DFT results

Ca center in 10-nm-thick Ga21In15N36
functional: VASP (PBE+U)
transition level referenced to the VBM: 0.4558 eV
electron capture barrier: 0.584 eV
log10 of the trap-assisted (SRH) recombination lifetime: -3.97 s

NdRhSb (neodymium rhodium antimonide) in Pnma, (101) facet
functional: learned potential, on a structure that it relaxed and DFT didn't
MLIP adsorption energy E_ads of H at the MLIP-relaxed geometry: -0.52 eV
CH3 adsorption energy from relaxation with a machine-learned potential: 0.32 eV
ΔE_ads(H) − ΔE_ads(CH3) (MLIP energies, MLIP-relaxed geometry): -0.84 eV

Sc5Ga3 in P63/mcm, (10-10) surface
functional: GGA-PBE
surface energy σ: 1.3 J/m^2

LaAgSi (lanthanum silver silicide) in I41md, (112) facet
functional: RPBE
non-dissociative N2 adsorption energy with the RPBE functional: -0.26 eV

Pb2Ti7SnO20 (lead titanium tin oxide) in P2/c
functional: r²SCAN+rVV10
ΔH_f: -2.8 eV/atom

Cu3Ta7O19 (copper tantalum oxide) in P63/m
functional: r²SCAN
V/N: 12 Å^3/atom

BaSc2Ti3Ru4 intermetallic in P4/nmm, (001) facet
functional: r²SCAN
surface energy σ: 0.4 J/m^2

VO(PO4) in P4/n, (001) surface
functional: r²SCAN+rVV10
VBM depth below vacuum (semi-local functional): 8.90 eV
EA (semi-local DFT): 6.56 eV

LaCuC (lanthanum copper carbide) in P42/mmc, compare: mixture
functional: GGA-PBE
volume per atom (PBE): 18.21 Å^3/atom
PBE formation energy: -0.041 eV/atom

PbInF7 in P21
functional: r²SCAN+rVV10
remark: or more
highest hole effective mass in any crystal direction: 50 m_0

LaHoAl4 in P6/mmm, interstitial H
functional: r²SCAN
remark: 4f moments left out
interstitial hydrogen binding energy: 0.44 eV
effective volume of one added hydrogen atom: -0.7 Å³
Δμ_tot of the cell upon incorporation of a single H atom: 0.00 μB

NdPtSi (neodymium platinum silicide) in I41md, (112) facet
functional: PET-MAD, on structures that it relaxed and DFT didn't
remark: on the Si side of (112), nearest to Si
dissociative adsorption barrier of gas-phase N2 (MLIP, on MLIP-relaxed structures): 0.88 eV
dissociation barrier of adsorbed N2 (MLIP, on MLIP-relaxed structures): 1.33 eV
transition-state energy E_TS for dissociative adsorption of N2 (ML force field for both relaxation and energies): 0.88 eV
dissociative adsorption energy of N2 with fragments on neighboring sites, relaxed and evaluated with a machine-learned potential: -0.60 eV

Sr3Ti2Ta2O12 in R32
functional: r²SCAN
ΔH_f: -3.3 eV/atom

LuRu2Si2 (lutetium ruthenium silicide) in I4/mmm, (001) facet, differently terminated
functional: r²SCAN+rVV10
surface energy σ: 2.0 J/m^2

HfTaAl6 intermetallic in P4/mmm
functional: r²SCAN
density ρ: 6.63 g/cm^3
decomposition energy ΔE_d (compound minus competing phases): 8 meV/atom
cohesive energy (E_coh): 4.88 eV/atom
Fermi-level density of states: 0.20 per eV per atom

LiCl·H2O in P2/c
functional: r²SCAN
magnetic moment per atom: 0.0 μ_B/atom

β-Mg2P2O7 in C2/m
functional: r²SCAN
density ρ: 3.15 g/cm^3
decomposition energy ΔE_d (compound minus competing phases): -20 meV/atom
cohesive energy (E_coh): 5.50 eV/atom
experiment: Mg2P2O7 (monoclinic, P21/c): density 3.058 g/cm³

scheelite NbYO4
functional: BEEF-vdW
ΔH_f: -3.2 eV/atom

Sr2LuTaO6 (strontium lutetium tantalum oxide) in C2/m
functional: r²SCAN
ΔH_f: -3.5 eV/atom

HgVO3 (mercury vanadium oxide) in P-1, (01-1) facet
functional: r²SCAN+rVV10
VBM depth below vacuum (semi-local functional): 7.78 eV
EA (semi-local DFT): 5.72 eV

Nb2Cs2B2O9 in Cm
functional: r²SCAN
density ρ: 4.23 g/cm^3
decomposition energy ΔE_d (compound minus competing phases): 26 meV/atom
cohesive energy (E_coh): 6.17 eV/atom

HfNF in R-3m
functional: HSE
computed direct band gap: 3.64 eV

Pb3BiTe5 (lead bismuth telluride) in P3m1
functional: r²SCAN
magnetic moment per atom: 0.0 μ_B/atom

ThPb3 intermetallic in Pm-3m, (110) facet
functional: GGA-PBE
surface energy σ: 0.6 J/m^2

Cd2SnS4 in I-4
functional: HSE06+D3
computed band gap E_g: 2.5 eV

WZ InP
functional: HSE
computed direct band gap: 1.42 eV
experiment: InP (P63mc): band gap 1.42 eV (nanostructure, 300 K, photoluminescence)

KBi2CuS4 (potassium bismuth copper sulfide) in Cmc21
functional: r²SCAN
computed direct band gap: 0.88 eV

GaSb–AlSb alloy (35% AlSb) doped with Si to 10^18.5 cm⁻³ and grown at 700 °C at anion share 0.67
functional: VASP (PBEsol with hybrid band edges)
decimal logarithm of the hole number density per cubic centimetre: 18.49
decimal logarithm of the solubility in atoms per cubic centimetre: 19.30
supersaturation Δμ: -0.265 eV

La3Y intermetallic in Pm-3m
functional: GGA-PBE
ΔH_f: 0.0 eV/atom

U2O2TeS in P4mm
functional: r²SCAN
computed band gap E_g: 0.0 eV

Zn3Cd3B4O12 in R3
functional: a learned potential, on a structure that the potential relaxed and DFT didn't
equilibrium volume V_0 from ML force field relaxation only (no DFT relaxation): 11.32 Å^3/atom
MLIP formation energy (MLIP-relaxed structure, no DFT relaxation): -2.104 eV/atom
ML-potential decomposition energy (negative if stable, structure relaxed by the potential and not by DFT): 34 meV/atom

NaInO2 (sodium indium oxide) in I41/amd
functional: r²SCAN
magnetic moment per atom: 0.0 μ_B/atom